{"formula": "wolframite-type ScNbO4", "sg": "P2/c", "case": "-2% uniaxial strain along [001]", "xc": "HISS", "calculated band gap Eg [eV]": 6.1, "measured": "unstrained ScNbO4 (monoclinic wolframite-type, P2/c): band gap 4.8 eV (powder, UV-vis diffuse reflectance)"}
{"formula": "LiC2O2", "sg": "C2/m", "xc": "mBEEF", "calculated band gap Eg [eV]": 2.6}
{"formula": "gamma-GeSi2N4", "xc": "GFN1-xTB (tight binding)", "calculated band gap Eg [eV]": 3.1}
{"formula": "WZrSe4", "sg": "P2/m", "xc": "DFT-LDA", "calculated band gap Eg [eV]": 0.0}
{"formula": "half-Heusler TiPtGe", "sg": "F-43m", "case": "-1% uniaxial strain along [001]", "xc": "GLLB-SC", "calculated band gap Eg [eV]": 1.4}
{"formula": "HgAg2GeS2Te2", "sg": "C2", "case": "-3% uniaxial strain along [010]", "xc": "r²SCANh", "calculated band gap Eg [eV]": 0.7}
{"formula": "pyrite-type PbO2", "xc": "WC", "calculated band gap Eg [eV]": 0.0, "measured": "PbO2 (β, P42/mnm): optical gap 1.7 eV"}
{"formula": "Sn3Ge2S10", "sg": "P-3m1", "xc": "SOGGA", "calculated band gap Eg [eV]": 0.4}
{"formula": "GeSi2", "sg": "P3m1", "case": "-1.2% uniaxial strain along [0001]", "xc": "HSEsol", "calculated band gap Eg [eV]": 0.9}
{"formula": "RuCuAl2", "sg": "Cmmm", "xc": "PBEsol+DMFT", "calculated band gap Eg [eV]": 0.0}
{"formula": "MgRbSb", "sg": "P4/nmm", "xc": "DFT-LDA", "calculated band gap Eg [eV]": 0.8}
{"formula": "Ga2InB2Sb5", "sg": "R3m", "case": "at 1.5 GPa", "xc": "HSE06 hybrid DFT", "calculated band gap Eg [eV]": 0.0}